DFT results

TbNi₁₂B₆ (R-3m) by r2SCAN meta-GGA → volume 9.9 Å³ per atom; vs observed: TbNi12B6 (Cmc21): volume 10.18 Å³/atom (diffraction)
CeZrSb (I4/mmm) by the Hubbard-I limit (on PBEsol, with multiplets scaled to measurement) → valence of the f ion in the Hubbard-I limit 3, Hubbard-I charge-transfer energy ΔCT (filled bands → f shell) 3.5 eV
BaAlGeH (P3m1) by r2SCAN+rVV10 → theoretical density 4.65 g/cm^3, energy relative to the most stable decomposition products -94 meV/atom, cohesive energy per atom 3.75 eV per atom
Mg–As in Ga30In6N36 by VASP (PBE+U) → Et − Ev 0.6954 eV, log10 hole capture coefficient -8.07 cm³/s, DLTS signal peak temperature Tp 343 K, radiative Cn 0.465 10⁻¹³ cm³/s
orthorhombic silicon disulfide, neutral silicon vacancy by r2SCAN meta-GGA → change in net magnetic moment per vacancy 0.00 μ_B
TiNbPt₈ (P4/m) by r2SCAN meta-GGA → volume 15.4 Å³ per atom
CoSi2 on Si, type B, 1/3 P in plane 0, doped to 3 × 10²⁰ cm⁻³ by VASP (PBE) → Fermi-level depth (in the slab's own bands) 0.00 eV, base-10 logarithm of the contact resistivity to p-type material -9.02 Ω cm²
ordered Ba₀.₂Ca₀.₈Te (R-3m) by HSE06 hybrid DFT → computed electronic band gap 2.10 eV
2H-GaN drift region with a thickness of 10 µm and a doping level of 6 × 10¹⁵ cm⁻³ by VASP (mBJ) → VBR 2020 V, peak electric field at breakdown 2.60 MV/cm, electron vd at breakdown 0.921 10⁷ cm/s
Na₃TlI₄ (Cmcm) by r2SCAN+rVV10 → volume 34.6 Å³ per atom
PbCuI3 (P-3m1) by r2SCAN+rVV10 → theoretical density 6.13 g/cm^3, cohesive energy per atom 2.80 eV per atom
RaBaO₂ (P-3m1) by HSE06 hybrid DFT → computed smallest valence-to-conduction band separation at the same k-point 3.14 eV
Zr₂Ru₃Sb₂ (R3m) by r2SCAN meta-GGA → E_form -0.70 eV per atom
LiGe₂N₃ (Cc) by r2SCAN meta-GGA → theoretical density 4.93 g/cm^3, cohesive energy per atom 4.36 eV per atom
YNiP (I4₁md) by r2SCAN meta-GGA → magnetic moment per atom 0.00 μ_B/atom
(010) CuSe₃Br surface (Pmna) by HSE06, with the vacuum from r2SCAN+rVV10 → E_vac − E_VBM (HSE06) 5.94 eV, hybrid-functional (HSE06) electron affinity at the most stable facet 4.08 eV